Calculated properties

Within r2SCAN, Ir2SnTe (P-6m2) is found to have a volume per atom of 20 Å³/atom. bixbyite-type aluminum oxide was studied in HSE06, where its net spin moment equals 0.0 μB per atom. bismuth pyrostannate (Bi2Sn2O7) (Cc) (put: donor, on: anion, density: saturated, kelvin: 300, level: hse06-edges) was studied in py-sc-fermi, on r2SCAN's energies with HSE06's band edges (remark: or more), where its distance of the Fermi level below the conduction band edge (E_c − E_F) at room temperature equals 0.90 eV. When TiO2 (P42/mnm) is measured, the volume is 10.41 Å³/atom (diffraction). Within r2SCAN, titania (TiO2) (Pbcn) is found to have a volume per atom of 10 Å³/atom. FO11V6 (Amm2) was studied in r2SCAN, where its calculated bandgap energy equals 0.0 eV. Within r2SCAN, MnCu7 (Fm-3m) is found to have a formation enthalpy of 0.0 eV atom⁻¹. Within HSE06, BeCa7Mn8O48Te8 (P3) is found to have a mass per unit volume of 4.69 g cm⁻³ and a decomposition energy (negative if stable) of 25 meV atom⁻¹. Within r2SCAN+U, Mn4Sb2O9 (P-3c1) is found to have a largest local moment of 4.22 Bohr magnetons, a magnetisation μ_0M of 0.00 T and an energetic preference for ferromagnetism over the lowest-lying alternative ordering of -33 meV per magnetic atom. RhSe3TlZn (R3m) was studied in r2SCAN, where its shear modulus G equals 30 GPa and its Young's modulus (Y) equals 78 GPa. GaNaTe2 (I-42d) (against: water) was studied in G0W0 from r2SCAN, where its calculated G₀W₀ quasiparticle band gap equals 2.76 eV. In experiments on Al2Sc (Fd-3m), the formation enthalpy is -141.6 kJ/mol (reaction calorimetry). Al2Sc (Cmmm) (spin polarisation off) was studied in r2SCAN, where its formation enthalpy equals -0.5 eV atom⁻¹. Cu13O7 (C2/m) was studied in r2SCAN+U+rVV10, where its shear modulus G equals 11 GPa and its Young's modulus (Y) equals 32 GPa.